Computed values

Calculations on zincblende zinc oxide (under biaxial strain of +1.5% in the (111) plane) with DFT-PBEsol (remark: without LO-TO splitting) yield a top zone-centre optical mode of 371 1/cm. Experimentally, ZnO (P63mc) has a highest zone-centre phonon of 552 cm⁻¹ (the silent B1 mode, at 10 K, by inelastic neutron scattering, on a single crystal).
Calculations on β-GaSe (space group P63/mmc) with DFT-r2SCAN yield a harmonic average of the effective mass of holes over crystal directions of 0.270 m₀. In experiments on it, the hole mass is 0.2 m_e (hexagonal, along c).
With DFT-PBEsol, we obtain for magnesium metasilicate (space group Imm2, No. 44) (relaxed from the Imm2 structure) (remark: doubtful) a harmonic average of the effective mass of holes over crystal directions of 1.290 m₀.
Calculations on ordered In0.25Ga0.75S (space group P3m1, No. 156) with PBE0@PBE yield a calculated E_g of 2.78 eV.
Calculations on AgFeC2O6 (space group R-3, No. 148) with PET-OMat-S (machine-learned potential) (remark: not the ground state) yield a volume of 11.3 Å3/atom.
Calculations on TiSi2O6 (space group C2, No. 5) (+1% biaxial strain in (100), no Poisson relaxation) with DFT-PBEsol yield a calculated E_g^dir of 4.299 eV.
With DFT-r2SCAN, we obtain for PdAl (space group R-3m, No. 166) (keeping the AuAl lattice) an electronic DOS in a window of about ±0.2 eV centered on the Fermi energy of 0.367 states/eV per atom, a mean magnitude of the group velocity on the Fermi surface of 8.433 10⁵ m/s, a G_H of 27.67 GPa, a Hill-averaged Young's modulus of 73.68 GPa, a C11 of 86.71 GPa and a C12 of 45.61 GPa.
Calculations on TaTi2C2Si (space group P3m1, No. 156) (shear strain of +4.5% between the [1-100] and [11-20] directions) with DFT-r2SCAN yield an E(ε) − E(0) of 9.141 meV/atom and a shear stress σ_s of 5.442 GPa.
Calculations on ordered MoSe1.25Te0.75 (space group Pm, No. 6) (-1.5% biaxial strain in (001), no Poisson relaxation) with DFT-HSE06 yield a calculated E_g^dir of 1.274 eV.
Calculations on ordered W0.5Mo0.5O2 (space group P-421m, No. 113) with DFT-PBE yield a volume of 11.3 Å3/atom.
With MACE-MPA-0 (machine-learned potential), we obtain for NbSi3C2Ge2 (space group P3m1, No. 156) a bulk elastic modulus of 130 GPa.
Calculations on CoAl3 (space group P4/mmm, No. 123) with DFT (LDA) yield a bulk elastic modulus of 115 GPa.